Computed values

With r2SCAN, we obtain for NbV3Mo2Si2 (Pmm2) (uniaxial [010] strain of +0.5%) a cell parameter a of 4.785 angstrom, a b lattice parameter of 4.918 angstrom, a cell length c of 4.784 angstrom, a ρ_calc of 7.284 g cm⁻³, a mean nearest-neighbor separation of 2.468 angstrom and a distance from molybdenum to the closest atom in its first coordination shell of 2.445 angstrom.

Calculations on CrMn3Ni2 (Amm2) ((001) in-plane biaxial strain of +2.4%) with r2SCAN yield a cell parameter a of 4.124 angstrom, a b lattice parameter of 2.474 angstrom, a cell length c of 12.71 angstrom, a ρ_calc of 8.559 g cm⁻³, a mean nearest-neighbor separation of 2.432 angstrom and a distance from manganese to the closest atom in its first coordination shell of 2.402 angstrom.

With PBEsol, we obtain for Rh2CoPb (I4/mmm) a cell parameter a of 4.039 angstrom, a cell length c of 7.309 angstrom, a ρ_calc of 13.14 g cm⁻³ and a mean nearest-neighbor separation of 2.724 angstrom.

With r2SCAN, we obtain for Mn2Ni2PdCu (I4/mmm) (I4/mmm order with 67% unlike pairs) a cell parameter a of 4.212 angstrom, a cell length c of 17.29 angstrom, a ρ_calc of 8.601 g cm⁻³ and a mean nearest-neighbor separation of 2.542 angstrom.

Calculations on La2CuSn6 (Amm2) ((001) in-plane biaxial strain of +3%) with r2SCAN yield a cell parameter a of 4.687 angstrom, a b lattice parameter of 4.630 angstrom, a cell length c of 23.44 angstrom, a ρ_calc of 6.878 g cm⁻³, a mean nearest-neighbor separation of 2.868 angstrom and a distance from copper to the closest atom in its first coordination shell of 2.518 angstrom.

With r2SCAN, we obtain for CePtPO (P4/nmm) (external pressure of 16 GPa) a cell parameter a of 3.819 angstrom, a cell length c of 7.993 angstrom, a ρ_calc of 10.89 g cm⁻³, a mean nearest-neighbor separation of 2.357 angstrom, a distance from phosphorus to the closest atom in its first coordination shell of 2.429 angstrom and a longest P bond length in the first coordination shell of 2.429 angstrom.

With HSE06+D3, we obtain for C8H4N2S2 (P21/c) (external pressure of 4.5 GPa) a cell parameter a of 3.540 angstrom, a b lattice parameter of 15.79 angstrom, a cell length c of 6.483 angstrom, a ρ_calc of 2.037 g cm⁻³, a mean nearest-neighbor separation of 1.258 angstrom and a distance from hydrogen to the closest atom in its first coordination shell of 1.078 angstrom.

With HSE06+D3, we obtain for Te2O2SeS (Pm) (remark: doubtful: two programs disagree under rev-vdW-DF2) a cell parameter a of 4.421 angstrom.

With r2SCAN+rVV10, we obtain for Hf3SSe3Te2 (Cm) (uniaxial [010] strain of -1.5%) a cell parameter a of 14.44 angstrom, a b lattice parameter of 3.749 angstrom, a cell length c of 9.301 angstrom, a ρ_calc of 7.337 g cm⁻³, a mean nearest-neighbor separation of 2.659 angstrom and a distance from sulfur to the closest atom in its first coordination shell of 2.523 angstrom.

Calculations on Ga4BAs3Sb2 (Cm) with r2SCAN yield a cell parameter a of 13.33 angstrom, a b lattice parameter of 4.006 angstrom, a cell length c of 9.827 angstrom, a ρ_calc of 5.490 g cm⁻³, a mean nearest-neighbor separation of 2.355 angstrom and a cell angle beta (conventional cell) of 119.1 °.

Calculations on SnGe2C3Si2 (P1) ((001) in-plane biaxial strain of -1.2%) with HSE06 yield a cell parameter a of 4.808 angstrom, a b lattice parameter of 4.818 angstrom, a cell length c of 5.833 angstrom, a ρ_calc of 5.287 g cm⁻³, a mean nearest-neighbor separation of 1.998 angstrom and a distance from silicon to the closest atom in its first coordination shell of 1.896 angstrom.

Calculations on CdZn2O3 (P3m1) with r2SCAN yield a cell parameter a of 3.316 angstrom, a cell length c of 16.71 angstrom, a ρ_calc of 6.077 g cm⁻³, a mean nearest-neighbor separation of 2.012 angstrom, a distance from cadmium to the closest atom in its first coordination shell of 2.159 angstrom and a longest Cd bond length in the first coordination shell of 2.205 angstrom.

Calculations on ZnO (P3m1) (uniaxial [11-20] strain of +2.4%) with r2SCAN yield a cell parameter a of 3.221 angstrom, a cell length c of 13.06 angstrom, a ρ_calc of 5.660 g cm⁻³, a mean nearest-neighbor separation of 1.979 angstrom, a distance from oxygen to the closest atom in its first coordination shell of 1.977 angstrom and a longest O bond length in the first coordination shell of 1.982 angstrom. In the lab, unstrained ZnO (P63mc) shows a density of 5.61 g/cm³ (bulk).

Calculations on Ta2WVS8 (Imm2) (at 0.5 GPa) with r2SCAN+D3(BJ) yield a cell parameter a of 3.245 angstrom, a b lattice parameter of 24.17 angstrom, a cell length c of 5.626 angstrom, a ρ_calc of 6.423 g cm⁻³, a mean nearest-neighbor separation of 2.412 angstrom and a distance from tungsten to the closest atom in its first coordination shell of 2.393 angstrom.

With r2SCAN, we obtain for Cr4Fe (I4/m) a cell parameter a of 6.298 angstrom, a cell length c of 2.843 angstrom, a ρ_calc of 7.769 g cm⁻³ and a mean nearest-neighbor separation of 2.431 angstrom.

With r2SCAN+D3(BJ), we obtain for RbNbH6 (Pmmm) (external pressure of 2.5 GPa) a cell parameter a of 3.283 angstrom, a b lattice parameter of 3.716 angstrom, a cell length c of 6.897 angstrom, a ρ_calc of 3.640 g cm⁻³, a mean nearest-neighbor separation of 1.885 angstrom and an average Nb-site bond length (8 nearest neighbors) of 1.885 angstrom.

With r2SCAN, we obtain for Al4GaNP4 (Imm2) (uniaxial [001] strain of +2%) a cell parameter a of 3.715 angstrom, a b lattice parameter of 18.64 angstrom, a cell length c of 5.300 angstrom, a ρ_calc of 2.856 g cm⁻³, a mean nearest-neighbor separation of 2.191 angstrom and a distance from gallium to the closest atom in its first coordination shell of 2.179 angstrom.

With r2SCAN, we obtain for VNiSi (Pnma) a cell parameter a of 5.975 angstrom, a b lattice parameter of 3.492 angstrom, a cell length c of 6.886 angstrom, a ρ_calc of 6.367 g cm⁻³, a mean nearest-neighbor separation of 2.330 angstrom and a distance from vanadium to the closest atom in its first coordination shell of 2.505 angstrom. Experiment gives it a = 5.956 Å (powder, Guinier X-ray diffraction, on the paper's own axes).

With r2SCAN, we obtain for Au4InSb3 (Cmmm) ((010) in-plane biaxial strain of +0.75%) a cell parameter a of 8.129 angstrom, a b lattice parameter of 11.31 angstrom, a cell length c of 4.053 angstrom, a ρ_calc of 11.30 g cm⁻³, a mean nearest-neighbor separation of 2.826 angstrom and a distance from gold to the closest atom in its first coordination shell of 2.821 angstrom.

Calculations on ZrAl3-type Pd3In (I4/mmm) with r2SCAN yield a cell parameter a of 4.089 angstrom, a cell length c of 15.36 angstrom, a ρ_calc of 11.23 g cm⁻³, a mean nearest-neighbor separation of 2.799 angstrom, a distance from palladium to the closest atom in its first coordination shell of 2.794 angstrom and a longest Pd bond length in the first coordination shell of 2.891 angstrom.

With PBEsol, we obtain for FeCoPd4Ni5 (Cm) ((001) in-plane biaxial strain of -1.5%) a cell parameter a of 12.90 angstrom, a b lattice parameter of 3.593 angstrom, a cell length c of 5.886 angstrom, a ρ_calc of 10.52 g cm⁻³, a mean nearest-neighbor separation of 2.473 angstrom and a distance from cobalt to the closest atom in its first coordination shell of 2.439 angstrom.

Calculations on Ga4SbAs3 (Cm) with r2SCAN yield a cell parameter a of 15.19 angstrom, a b lattice parameter of 4.082 angstrom, a cell length c of 7.059 angstrom, a ρ_calc of 5.358 g cm⁻³, a mean nearest-neighbor separation of 2.479 angstrom and a cell angle beta (conventional cell) of 117.6 °.

With HSE06, we obtain for In4AlP4As (R3m) a cell parameter a of 4.137 angstrom, a cell length c of 50.77 angstrom, a ρ_calc of 4.536 g cm⁻³, a mean nearest-neighbor separation of 2.504 angstrom, a distance from indium to the closest atom in its first coordination shell of 2.541 angstrom and a longest In bond length in the first coordination shell of 2.628 angstrom.

With PBEsol, we obtain for GdRhGa (P-62m) a cell parameter a of 7.099 angstrom, a cell length c of 3.851 angstrom, a ρ_calc of 9.778 g cm⁻³, a mean nearest-neighbor separation of 2.725 angstrom and a closest interatomic contact involving rhodium of 2.609 angstrom.